Calculated properties

Task: estimate the DFT-PBEsol result for stannite ZnCu2GeS4 in I-42m, tetragonal (+3% uniaxial deformation along [001]).
Answer: theoretical direct band gap 0.361 eV
Measurements on unstrained ZnCu2GeS4 (stannite, I-42m) find a band gap of 2.25 eV (300 K, direct).

Q: What does DFT (r2SCAN) give for CuLa3SiS7 in P63, hexagonal?
A: The theoretical direct band gap is 2.173 eV.

Task: estimate the hybrid DFT (HSE06) result for TlSbSe in Cm.
Answer: theoretical direct band gap 0.792 eV

Task: estimate the GW (G0W0@r2SCAN) result for Tl2K3Br5 in I4/mmm, tetragonal.
Answer: theoretical direct band gap 4.363 eV

Q: What does DFT-PBEsol give for Cr2SrKRbO8 in R3m, rhombohedral?
A: The theoretical direct band gap is 3.008 eV.

Q: What does hybrid DFT (HSE06) give for Ba3CaGe2O8 in P-3m1?
A: The theoretical direct band gap is 6.052 eV.

Task: estimate the DFT (LDA) result for ordered Sn0.625Ge0.375O in P4mm, tetragonal (ordered P4mm structure with 50% unlike-atom pairs).
Answer: theoretical direct band gap 1.301 eV

Q: What does SG4 give for NaF5 in I41/amd, tetragonal?
A: The theoretical direct band gap is 1.128 eV.

Q: What does GW (G0W0@r2SCAN) give for ordered Ga0.5Al0.5As in P3m1, trigonal (in the unit cell of GaAlP2)?
A: The theoretical direct band gap is 2.209 eV.

Task: estimate the BEEF-vdW result for C18H12Br4 in P-1, triclinic (external pressure of 6 GPa).
Answer: theoretical direct band gap 1.149 eV

Task: estimate the ωB97X result for C10H7As3 in P-1, triclinic.
Answer: theoretical direct band gap 6.646 eV

Task: estimate the WC result for Bi3CdMg3Cs in Pmm2, orthorhombic.
Answer: theoretical direct band gap 0.356 eV

Task: estimate the MN15 result for Ga3InAsSb3 in Amm2, orthorhombic (remark: doubtful: the k-mesh, or the interpolation on it, may be too coarse).
Answer: theoretical direct band gap 0.430 eV

Q: What does PBE0@PBE give for TaYO4 in P-4m2, tetragonal (in the unit cell of BiTaO4)?
A: The theoretical direct band gap is 5.284 eV.
In the lab, unstrained TaYO4 (C2/c) shows a band gap of 5.0 eV (transmittance).

Task: estimate the DSH result for SnSeO5 in C2/c, monoclinic.
Answer: theoretical direct band gap 5.391 eV and median optical excitation energy 12.89 eV

Task: estimate the hybrid DFT (HSE06) result for SnGe2S3 in P21/m.
Answer: theoretical direct band gap 0.852 eV

Q: What does optB88-vdW give for Ga2MgSSe3 in P1, triclinic (+2% uniaxial deformation along [001])?
A: The theoretical direct band gap is 1.940 eV.

Q: What does GW (G0W0@HSE06) give for CSe2 in Pbcn, orthorhombic?
A: The theoretical direct band gap is 4.828 eV.

Q: What does RS-DDH give for NbAg3S2Se2 in Cmm2, orthorhombic?
A: The theoretical direct band gap is 2.969 eV.

Q: What does r2SCAN+D3(BJ) give for ordered GaSe0.75S0.25 in P63mc, hexagonal (+2.4% uniaxial deformation along [1-100])?
A: The theoretical direct band gap is 1.304 eV.

Task: estimate the DFT-PBEsol result for Cs2AuCuTe2 in C2/m.
Answer: theoretical direct band gap 1.365 eV

Task: estimate the DFT (LDA) result for GeClBr in C2/m, monoclinic (external pressure of 4 GPa).
Answer: theoretical direct band gap 1.959 eV

Q: What does AM05 give for SnSiO4 in Cmmm?
A: The theoretical direct band gap is 1.585 eV.

Task: estimate the hybrid DFT (HSE06) result for a free-standing 2D crystal of Mo2WS6 (under an in-plane biaxial strain of +1.5%).
Answer: theoretical direct band gap 1.801 eV, directional harmonic mean hole mass ⟨1/mh*⟩⁻¹ 3.232 mₑ, strain energy 7.522 meV/atom and average in-plane stress σ2D (+ tensile, − compressive) 2.705 N/m